Computed values

In6As5Sb (P3m1), Ge substituting for As (site 1 of 5), 1 in 15 by r2SCAN meta-GGA -> lattice parameter a 4.349 Å, c 21.63 Å, average nearest-neighbor distance at the 4-coordinate dopant site 2.613 Å, change in average atomic volume -0.282 %
ordered Sn0.5Si0.5O2 (P21), F at the O position (F_{O}) (site 3 of 8), substitution level 1/16 by GGA-PBEsol -> lattice parameter a 7.535 Å, b 7.562 Å, c 7.539 Å, average nearest-neighbor distance at the 2-coordinate dopant site 1.773 Å, change in average atomic volume 1.867 %
Bi3SbSe6, free-standing 2D crystal by GGA-PBEsol -> lattice parameter a 4.076 Å, b 7.069 Å, average nearest-neighbor distance 2.842 Å, separation of the outermost nuclei along the surface normal 6.968 Å, average nearest-neighbor distance around Se (CN = 3) 2.889 Å
In5GaP6 (P-4m2) by GGA-PBEsol -> lattice parameter a 4.102 Å, c 17.44 Å
MnB2 (P6/mmm), Ti at the Mn position (Ti_{Mn}), substitution level 1/8 by GGA-PBEsol -> lattice parameter a 2.981 Å, c 2.944 Å, average nearest-neighbor distance at the 12-coordinate dopant site 2.284 Å, change in average atomic volume 1.602 %
LaIn3 (Pm-3m) by GGA-PBEsol -> lattice parameter a 4.704 Å, density ρ 7.713 g/cm^3, average nearest-neighbor distance 3.326 Å, minimum distance between any two atoms 3.326 Å [lab value: a = 4.732 Å]
RuIrO4 (Cmmm), Nb at the Ir position (Nb_{Ir}), substitution level 1/4 by r2SCAN meta-GGA -> lattice parameter a 6.440 Å, b 6.402 Å, c 3.132 Å, average nearest-neighbor distance at the 6-coordinate dopant site 1.982 Å, change in average atomic volume 1.577 %
K2Ga3 (I4/mmm) by DFT-LDA -> lattice parameter a 5.972 Å, c 14.19 Å, density ρ 3.772 g/cm^3, average nearest-neighbor distance 2.804 Å, average K nearest-neighbor distance 3.231 Å [lab value: a = 6.138, c = 14.815 Å (X-ray diffraction)]
Mg3Zn3SSe5 (Cm) by GGA-PBE -> lattice parameter a 7.110 Å, b 12.32 Å, c 7.142 Å, density ρ 3.916 g/cm^3, average nearest-neighbor distance 2.478 Å, β (conventional cell) 109.4 degrees
ordered AlAs0.5Sb0.5 (R3m) by GGA-PBEsol -> lattice parameter a 4.188 Å, c 20.58 Å
LiTi3S6 (P-3m1), Hf at the Ti position (Hf_{Ti}) (site 2 of 2), substitution level 1/9 by PBE+D3(BJ) -> lattice parameter a 3.392 Å, c 17.21 Å, average nearest-neighbor distance at the 6-coordinate dopant site 2.496 Å, change in average atomic volume 2.096 %
BiSb (R3m) by GGA-PBEsol -> lattice parameter a 4.428 Å, c 11.44 Å, density ρ 8.486 g/cm^3, average nearest-neighbor distance 3.004 Å, average nearest-neighbor distance around Sb (CN = 6) 3.200 Å [lab value: BiSb (R-3m): density 8.392 g/cm³ (284.15 K, specific gravity of Bi-Sb alloy)]
AuBiAsBr (R3m) by PBE+D3(BJ) -> lattice parameter a 4.333 Å, c 19.94 Å, density ρ 8.617 g/cm^3, average nearest-neighbor distance 2.812 Å, average layer spacing d_avg 6.646 Å
ordered Sb2Se0.5Te2.5 (P2/m), P at the Se position (P_{Se}), substitution level 1/4 by r2SCAN+D3(BJ) -> lattice parameter a 7.322 Å, b 4.205 Å, c 10.46 Å, average nearest-neighbor distance at the 6-coordinate dopant site 2.893 Å, change in average atomic volume -2.009 %
GeSi3C3Sn (P3m1), N at the C position (N_{C}) (next to 4 Si), N doping level: 8.33% by r2SCAN meta-GGA -> lattice parameter a 3.386 Å, c 11.36 Å, average nearest-neighbor distance at the 4-coordinate dopant site 2.021 Å, change in average atomic volume 0.102 %
PtPdGeSi (Pmn21) by GGA-PBEsol -> lattice parameter a 3.563 Å, b 5.697 Å, c 6.051 Å
CoCuSi2 (Pmn21) by GGA-PBE -> lattice parameter a 3.412 Å, b 5.185 Å, c 5.681 Å, density ρ 5.905 g/cm^3, average nearest-neighbor distance 2.294 Å, minimum distance between any two atoms 2.281 Å
MgZn5S6 (P3m1), Ga at the Zn position (Ga_{Zn}) (site 4 of 5), Ga doping level: 20% by GGA-PBEsol (remark: doubtful) -> lattice parameter a 3.906 Å, c 18.46 Å, average nearest-neighbor distance at the 4-coordinate dopant site 2.356 Å, change in average atomic volume 3.246 %
NbTi3C4 (R-3m), P substituting for C (next to 3 Nb and 3 Ti), 6.25% P by GGA-PBE -> lattice parameter a 3.129 Å, c 30.54 Å, average nearest-neighbor distance at the 6-coordinate dopant site 2.362 Å, change in average atomic volume 3.038 %
willemite-II Si3N4 (I-43d), C at the N position (C_{N}), substitution level 1/16 by GGA-PBEsol -> lattice parameter a 6.483 Å, average nearest-neighbor distance at the 3-coordinate dopant site 1.823 Å, change in average atomic volume 1.197 %
WReS3Se (P3m1), P at the S position (P_{S}) (site 1 of 3), P doping level: 8.33% by PBE+D3(BJ) -> lattice parameter a 3.161 Å, c 12.37 Å, average nearest-neighbor distance at the 3-coordinate dopant site 2.401 Å, change in average atomic volume 0.894 %
thortveitite-type Cd2V2O7 by GGA-PBEsol -> lattice parameter a 6.986 Å, b 9.056 Å, c 5.014 Å, density ρ 4.715 g/cm^3, average nearest-neighbor distance 1.806 Å, β (conventional cell) 103.0 degrees [lab value: a = 7.088, b = 9.091, c = 4.963 Å (on the paper's own axes)]
PdNi3 (Pmmm) by GGA-PBEsol -> lattice parameter a 2.574 Å, b 3.487 Å, c 5.136 Å, density ρ 10.18 g/cm^3, average nearest-neighbor distance 2.457 Å, minimum distance between any two atoms 2.393 Å
ordered TaW1.5Mo0.5 (Cmm2) by GGA-PBEsol -> lattice parameter a 3.175 Å, b 4.545 Å, c 13.49 Å, density ρ 17.22 g/cm^3, average nearest-neighbor distance 2.724 Å, minimum distance between any two atoms 2.696 Å